Calculations on Mg$_{2}$ZnCdS$_{4}$ (Cm) with SevenNet-0 (machine-learned potential) yield a bulk modulus of 57 GPa. With r2SCAN+SOC, we obtain for the Sc$_{2}$PtPd(110) surface (Fm$\bar{3}$m) (13.8 Å film) (remark: doubtful: it includes the strain energy of another functional's geometry) a surface energy of 1.31 J/m². With SCAN+rVV10, we obtain for HfPt$_{2}$Se$_{4}$Te$_{2}$ (P1) (remark: doubtful: so small a gap may close between the k-points) a calculated band gap of 0.04 eV. With DFT (PBEsol), we obtain for Y$_{4}$Co$_{3}$Ga (Pmm2) a net magnetic moment of 0.12 μB per atom. With rev-vdW-DF2, we obtain for a neutral Cd-on-Zn antisite (next to 4 Se) in Cd4Zn2Se5Te (P3m1) (36-atom cell, from the pure elements) (remark: doubtful: it includes the strain energy of another functional's geometry) a formation energy of 0.05 eV. Calculations on Cd replacing Ag in Ca$_{2}$AgAl$_{7}$ (P$\bar{4}$m2) (1 in 4) with hybrid DFT (HSE06) yield a substitution energy of 0.22 eV. With SG4, we obtain for a neutral Rh vacancy in Mg$_{2}$Rh (I4/mmm) (27-atom cell, Mg-rich) a formation energy of 0.52 eV. With DFT (r2SCAN), we obtain for In replacing Ga in NiGaSn (F$\bar{4}$3m) (1 in 8) a density of states within about 0.4 eV of the Fermi level of 0.336 states/eV per atom. With TPSS, we obtain for a neutral Au vacancy in Au$_{4}$In$_{5}$Sn$_{3}$ (Fmm2) (24-atom cell, from the pure elements) (remark: doubtful: it includes the strain energy of another functional's geometry) a formation energy of 0.88 eV. With DFT (r2SCAN), we obtain for a neutral Ni vacancy in VMnIrNi (Pmmm) (32-atom cell, from the pure elements) (remark: doubtful) a formation energy of 2.22 eV. With PET-OMAD-S (machine-learned potential), we obtain for Ti2Ag2Cu2AlGa (P-4m2) (remark: doubtful: the cell and its end members may not have kept one structure) an energy of mixing from TiAgCuAl and TiAgCuGa in the F-43m structure of -0.012 meV/atom. Calculations on dizirconium silicide (P$\bar{6}$2m) with PET-MAD-S 1.6 (machine-learned potential) yield a volume of 19.9 Å³ per atom. Measurements on Zr2Si (I4/mcm) find a volume of 19.29 Å³/atom (diffraction). With hybrid DFT (HSE06), we obtain for V$_{2}$Co$_{2}$Au (P4/mbm) (remark: doubtful: it includes the strain energy of another functional's geometry) a formation energy of 0.17 eV per atom. Calculations on Co$_{2}$Cu$_{5}$Al (Pmm2) with DFT (r2SCAN) yield a formation energy of 0.00 eV per atom. Calculations on TaCo$_{2}$Ni (R$\bar{3}$m) with MACE-MPA-0 (machine-learned potential) yield a shear modulus (Hill average) of 117.3 GPa, a Young's modulus (Hill average) of 304.6 GPa, an elastic constant C11 of 429.2 GPa, an elastic constant C12 of 181.7 GPa, an elastic constant C13 of 158.7 GPa and an elastic constant C33 of 415.8 GPa. With DFT (r2SCAN), we obtain for the Hf$_{2}$MnIn(110) surface (P4/mmm) (6.6 Å film) a mean distance to the nearest neighbour of 2.754 Å, a distance between the film's outermost nuclei of 4.899 Å and a shortest distance between two atoms of 2.561 Å. Calculations on the Pt$_{6}$Ni$_{2}$Al(001) surface (C2/m) (7.7 Å film) with PBEsol+DMFT yield a largest lasting moment of a d shell in the paramagnet of 0.336 μB, a largest instantaneous moment of a d shell of 1.062 μB and a mass enhancement of the quasiparticles of 1.416. Calculations on the RbWCl$_{6}$(11$\bar{2}$0) surface (R$\bar{3}$m) (4.7 Å film) with r2SCAN+SOC (remark: doubtful: it includes the strain energy of another functional's geometry) yield a surface energy of 0.06 J/m². With DFT (PBEsol), we obtain for Li$_{2}$BaCd$_{2}$Ge$_{2}$ (R$\bar{3}$m) a volume of 22.1 Å³ per atom. With hybrid DFT (HSE06), we obtain for Ir$_{6}$NiGa$_{5}$ (Immm) a net magnetic moment of 0.15 μB per atom. Calculations on a neutral Au vacancy in AuSn$_{3}$Sb$_{2}$ (I4/mmm) (30-atom cell) with DFT (r2SCAN) yield a mean outward shift of the defect site's first shell of neighbours of -0.055 Å and a largest shift of a host atom of 0.888 Å. With PET-OMat-S (machine-learned potential), we obtain for lacunar spinel V$_{4}$GeSe$_{8}$ a shear modulus (Hill average) of 20.70 GPa, a Young's modulus (Hill average) of 54.92 GPa, an elastic constant C11 of 77.28 GPa, an elastic constant C12 of 40.66 GPa, an elastic constant C44 of 22.46 GPa and a Poisson's ratio (Hill average) of 0.327. With hybrid DFT (HSE06), we obtain for the (100) surface of PbBrI (Pnma) (8.7 Å film) an electron affinity of 2.96 eV. Calculations on Ga substituting for In in Pt4Pd5In4 (P-1) (1 in 8) with r2SCAN+SOC (remark: doubtful: it includes the strain energy of another functional's geometry) yield a substitution energy of -0.03 eV. With PET-OMat-S (machine-learned potential), we obtain for a neutral Mg-on-Ni antisite in Mg2Rh5NiB2 (P4/mbm) (40-atom cell, from the pure elements) a formation energy of -1.13 eV. Calculations on Sn replacing Te in platinum ditelluride (P$\bar{3}$m1) (8.33% Sn) with r2SCAN+SOC yield a density of states within about 0.4 eV of the Fermi level of 0.311 states/eV per atom. With HSEsol, we obtain for the neutral Ti self-interstitial in Hf$_{2}$Ti$_{2}$N$_{3}$ (P$\bar{1}$) (35-atom cell) a density of states within about 0.4 eV of the Fermi level of 0.327 states/eV per atom. With r2SCAN+rVV10, we obtain for TiCoNiAl5 (I4mm) a volume of 13.5 Å³ per atom. Calculations on FrLiZnSe$_{2}$ (I$\bar{4}$m2) with DFT (r2SCAN) yield a volume of 26.7 Å³ per atom. Calculations on Ga$_{6}$P$_{5}$Sb (Cm) with DFT (PBEsol) yield a lowest optical phonon at the zone centre (negative if imaginary) of 59.27 cm⁻¹. Calculations on a neutral Mg vacancy (6-fold site) in MgZnSnO4 (Cm) (28-atom cell) with WC yield a net spin moment of the cell of 1.998 μB and a largest spin moment on one atom of 0.824 μB. Calculations on a two-dimensional structure of Sn$_{4}$PtS$_{8}$Se$_{2}$ (Cm) (1 layer) with r2SCAN+D3(BJ) yield a mean distance to the nearest neighbour of 2.524 Å, a height between the outermost atoms of 3.387 Å, a lattice constant a of 3.666 Å and a lattice constant b of 31.60 Å.